DFT results

* orthorhombic Ag2GeS2Se2Zn (Fmm2): DFT (PBEsol) (remark: doubtful: the gap is so narrow that the bands may be crossed or inverted) calculated smallest direct gap 0.081 eV
* triclinic Cl10H6Pb4Si4 (P-1): HSE06+D3 calculated smallest direct gap 3.193 eV
* monoclinic ordered AlP0.25As0.25Sb0.5 (Cm), under uniaxial strain of -3% in the [001] direction: RS-DDH calculated smallest direct gap 1.621 eV
* Cd4Zn2S3Te3 (Cm), +0.5% biaxial strain in the (001) plane: AM05 calculated smallest direct gap 0.255 eV
* ZrHgS2 (R-3m): r²SCAN+rVV10 calculated smallest direct gap 0.307 eV
* orthorhombic Li3NbS2Se2 (Cmm2): HSE06 hybrid DFT calculated smallest direct gap 3.759 eV
* Cs2PbCl2At2 (I4/mmm): AM05 calculated smallest direct gap 2.301 eV
* rhombohedral NiMoF6 (nickel molybdenum fluoride) (R-3), under uniaxial strain of +2.4% in the [0001] direction: HSE06 hybrid DFT calculated smallest direct gap 2.345 eV, largest spin moment on one atom 1.806 μB, energy relative to the unstrained cell 1.408 meV/atom, uniaxial stress, positive in tension 1.454 GPa
* α-tetrathiafulvalene (C6H4S4) (P21/c): PBEsol+D3(BJ) calculated smallest direct gap 1.256 eV
* Pb6CdSnSe8 (P2/m): TPSSh calculated smallest direct gap 0.510 eV
* baddeleyite-type NOTa, P = 5 GPa: HSE06 hybrid DFT calculated smallest direct gap 3.376 eV; vs experiment: NOTa (P21/c) at ambient pressure: smallest direct gap 2.67 eV (powder, optical)
* cubic intermetallic LiNbIrGa (F-43m): HSE12 calculated smallest direct gap 1.967 eV, hole mass (harmonic mean over directions) 0.283 m_e